formula & symmetry & theory & remark & bulk modulus [GPa] & measured \\
\hline
titanium disilicide & P6422, #181 & PET-OMat-S (machine-learned potential) & - & 135 & TiSi2 (Fddd): bulk modulus = 148.9 GPa (single crystal, Hill average of Nakamura's measured elastic constants) \\
TaAu2 & Cmmm, #65 & SevenNet-0 (machine-learned potential) & - & 172 & - \\
SrZn2Te3 & P-3m1 & GGA-PBEsol & - & 51 & - \\
Ti2CoCu & P4/mmm & GGA-PBEsol & - & 162 & - \\
BaHTeI & P63mc, #186 & SevenNet-0 (machine-learned potential) & - & 11 & - \\
YNiIn & C2/m, #12 & PET-OMat-S (machine-learned potential) & - & 75 & - \\
Zr6C & P-31m, #162 & r²SCAN & - & 104 & - \\
Fe2GaC & P63/mmc, #194 & r²SCAN & not the ground state & 184 & - \\
Pd2Fe2Co3 & R3m, #160 & SevenNet-0 (machine-learned potential) & - & 162 & - \\
Ta3Nb2Rh & P4/mmm, #123 & SevenNet-l3i5 (machine-learned potential) & - & 210 & - \\
ZrIn6 & Fm-3m & r²SCAN & - & 59 & - \\
CdCr2SnO6 & R3, #146 & r²SCAN & - & 192 & - \\